DFT results

* vanadium(V) oxide [Cmcm, #63]: r2SCAN+rVV10 volume 13 Å³/atom; vs expt.: V2O5 (Pmmn): volume 12.65 Å³/atom (diffraction)